Simulation summary

- spinel CdIn2Se4 in Fd-3m, #227: G0W0 from r²SCAN G0W0-corrected r2SCAN minimum direct band gap 1.40 eV, r2SCAN-based G0W0 direct–fundamental gap difference 0.14 eV; vs expt.: CdIn2Se4 (α, P-42m): smallest direct gap = 1.64 eV (optical absorption)
- Li2MgSiSe4 in I-4, #82, start: r²SCAN: G0W0 from r²SCAN G0W0-corrected r2SCAN minimum direct band gap 4.84 eV, r2SCAN-based G0W0 direct–fundamental gap difference 0.02 eV
- K3TaS4 in I-43m, #217, start: r²SCAN: G0W0 from r²SCAN G0W0-corrected r2SCAN minimum direct band gap 4.45 eV, r2SCAN-based G0W0 direct–fundamental gap difference 0.00 eV
- NaCoS2 in R-3m, #166, start: r²SCAN: G0W0 from r²SCAN G0W0-corrected r2SCAN minimum direct band gap 1.65 eV, r2SCAN-based G0W0 direct–fundamental gap difference 0.11 eV
- Na2S in P6_3/mmc, #194, start: r²SCAN: G0W0 from r²SCAN G0W0-corrected r2SCAN minimum direct band gap 3.87 eV, r2SCAN-based G0W0 direct–fundamental gap difference 0.00 eV
- Mg2SiO4 in Fd-3m, #227: G0W0 from r²SCAN G0W0-corrected r2SCAN minimum direct band gap 8.66 eV, r2SCAN-based G0W0 direct–fundamental gap difference 0.02 eV; vs expt.: Mg2SiO4 (forsterite, Pnma): band gap = 8.8 eV (298 K, approximate value)
- MgIn2Se4 in P2_1/m, #11, start: r²SCAN: G0W0 from r²SCAN G0W0-corrected r2SCAN minimum direct band gap 2.27 eV, r2SCAN-based G0W0 direct–fundamental gap difference 0.02 eV
- Pt4Se3Cl2 in C2/c, #15, start: r²SCAN: G0W0 from r²SCAN G0W0-corrected r2SCAN minimum direct band gap 1.43 eV, r2SCAN-based G0W0 direct–fundamental gap difference 0.00 eV
- Li2ZnSi4 in I-4, #82, start: r²SCAN: G0W0 from r²SCAN G0W0-corrected r2SCAN minimum direct band gap 1.37 eV, r2SCAN-based G0W0 direct–fundamental gap difference 0.73 eV
- KAcF4 in P-6, #174: G0W0 from r²SCAN G0W0-corrected r2SCAN minimum direct band gap 10.72 eV, r2SCAN-based G0W0 direct–fundamental gap difference 0.02 eV
- ZrO2 in P4_2/nmc, #137, start: r²SCAN: G0W0 from r²SCAN G0W0-corrected r2SCAN minimum direct band gap 6.13 eV, r2SCAN-based G0W0 direct–fundamental gap difference 0.12 eV; vs expt.: ZrO2 (tetragonal, P42/nmc): smallest direct gap = 5.87 eV (film, nanostructure, 5 nm layers in Al2O3 nanolaminate, Al2O3 absorption subtracted, optical transmission and reflection)
- ullmannite-type BiIrSe, start: r²SCAN: G0W0 from r²SCAN G0W0-corrected r2SCAN minimum direct band gap 1.55 eV, r2SCAN-based G0W0 direct–fundamental gap difference 0.38 eV
- CsRbO in Pnma, #62, start: r²SCAN: G0W0 from r²SCAN G0W0-corrected r2SCAN minimum direct band gap 1.87 eV, r2SCAN-based G0W0 direct–fundamental gap difference 0.09 eV
- B9O in C2/m, start: r²SCAN: G0W0 from r²SCAN G0W0-corrected r2SCAN minimum direct band gap 3.66 eV, r2SCAN-based G0W0 direct–fundamental gap difference 0.14 eV
- LuNbO4 in P2/c, #13: G0W0 from r²SCAN G0W0-corrected r2SCAN minimum direct band gap 5.66 eV, r2SCAN-based G0W0 direct–fundamental gap difference 0.25 eV
- Ga2HfBr6 in P-31m, #162: G0W0 from r²SCAN G0W0-corrected r2SCAN minimum direct band gap 3.89 eV, r2SCAN-based G0W0 direct–fundamental gap difference 0.03 eV
- Li3ScO3 in Pm-3m: G0W0 from r²SCAN G0W0-corrected r2SCAN minimum direct band gap 4.10 eV, r2SCAN-based G0W0 direct–fundamental gap difference 0.00 eV
- Ho2CdS4 in Fd-3m, #227: G0W0 from r²SCAN (remark: 4f levels left out) G0W0-corrected r2SCAN minimum direct band gap 2.70 eV, r2SCAN-based G0W0 direct–fundamental gap difference 0.00 eV
- Ba3In2O5Cl2 in I4/mmm, #139, start: r²SCAN: G0W0 from r²SCAN G0W0-corrected r2SCAN minimum direct band gap 4.22 eV, r2SCAN-based G0W0 direct–fundamental gap difference 0.87 eV
- NaLaS2 in R-3m, #166: G0W0 from r²SCAN G0W0-corrected r2SCAN minimum direct band gap 4.06 eV, r2SCAN-based G0W0 direct–fundamental gap difference 0.32 eV
- LaSF in P4/nmm: G0W0 from r²SCAN G0W0-corrected r2SCAN minimum direct band gap 3.06 eV, r2SCAN-based G0W0 direct–fundamental gap difference 0.00 eV; vs expt.: band gap = 2.71 eV (powder, diffuse reflectance)
- Li2GaAlO4 in Pmn21, start: r²SCAN: G0W0 from r²SCAN G0W0-corrected r2SCAN minimum direct band gap 7.05 eV, r2SCAN-based G0W0 direct–fundamental gap difference 0.01 eV
- Ra2BaI6 in I4/mmm, #139, start: r²SCAN: G0W0 from r²SCAN G0W0-corrected r2SCAN minimum direct band gap 5.76 eV, r2SCAN-based G0W0 direct–fundamental gap difference 0.01 eV
- ZnHfN2 in P3m1, start: r²SCAN: G0W0 from r²SCAN G0W0-corrected r2SCAN minimum direct band gap 3.76 eV, r2SCAN-based G0W0 direct–fundamental gap difference 0.38 eV